We ran r2SCAN on IrAuZn₂ [Cmmm, #65] (remark: metallic, and in good metals electrons carry most of the heat) and found that its Pugh's ratio B/G is 2.98, its longitudinal wave speed cL is 4.22 km s⁻¹, its shear-wave speed cs is 2.03 km s⁻¹, its mean sound speed is 2.28 km s⁻¹, its Debye temp. is 279 K and its minimum phonon thermal conductivity is 0.78 W m-1 K-1. When PrY₃S₆ [P2₁/m, #11] is calculated with r2SCAN, the Pugh's ratio B/G is 2.12, the longitudinal wave speed cL is 5.45 km s⁻¹, the shear-wave speed cs is 2.93 km s⁻¹, the mean sound speed is 3.27 km s⁻¹, the Debye temp. is 338 K and the minimum phonon thermal conductivity is 0.76 W m-1 K-1. We ran r2SCAN on Y₃Pd₂Al [P4/mmm, #123] (remark: metallic, and in good metals electrons carry most of the heat) and found that its Pugh's ratio B/G is 2.52, its longitudinal wave speed cL is 4.47 km s⁻¹, its shear-wave speed cs is 2.28 km s⁻¹, its mean sound speed is 2.55 km s⁻¹, its Debye temp. is 270 K and its minimum phonon thermal conductivity is 0.63 W m-1 K-1. We ran r2SCAN+rVV10 on Ca₈As₅Se [I4̄, #82] (remark: metallic, and in good metals electrons carry most of the heat) and found that its Pugh's ratio B/G is 1.72, its longitudinal wave speed cL is 4.93 km s⁻¹, its shear-wave speed cs is 2.82 km s⁻¹, its mean sound speed is 3.13 km s⁻¹, its Debye temp. is 319 K and its minimum phonon thermal conductivity is 0.69 W m-1 K-1. We ran r2SCAN on Ti₅MoCo₄ [P4/mmm, #123] (remark: metallic, and in good metals electrons carry most of the heat) and found that its Pugh's ratio B/G is 2.40, its longitudinal wave speed cL is 6.06 km s⁻¹, its shear-wave speed cs is 3.14 km s⁻¹, its mean sound speed is 3.51 km s⁻¹, its Debye temp. is 435 K and its minimum phonon thermal conductivity is 1.2 W m-1 K-1. We ran r2SCAN on rock-salt lithium chloride and found that its Pugh's ratio B/G is 1.46, its longitudinal wave speed cL is 5.63 km s⁻¹, its shear-wave speed cs is 3.37 km s⁻¹, its mean sound speed is 3.73 km s⁻¹, its Debye temp. is 434 K and its minimum phonon thermal conductivity is 1.1 W m-1 K-1. In the lab, it shows a longitudinal speed of sound of 5.26 km/s (298 K), a transverse speed of sound of 3.058 km/s (298 K) and a Debye temperature of 422 K (calorimetric, limit T to 0 K). When YHf₅ [P6̄2m, #189] is calculated with r2SCAN (remark: metallic, and in good metals electrons carry most of the heat), the Pugh's ratio B/G is 1.69, the longitudinal wave speed cL is 3.80 km s⁻¹, the shear-wave speed cs is 2.19 km s⁻¹, the mean sound speed is 2.43 km s⁻¹, the Debye temp. is 252 K and the minimum phonon thermal conductivity is 0.55 W m-1 K-1. When beta-bismuth fluoride is calculated with r2SCAN, the Pugh's ratio B/G is 1.76, the longitudinal wave speed cL is 3.75 km s⁻¹, the shear-wave speed cs is 2.13 km s⁻¹, the mean sound speed is 2.37 km s⁻¹, the Debye temp. is 298 K and the minimum phonon thermal conductivity is 0.80 W m-1 K-1.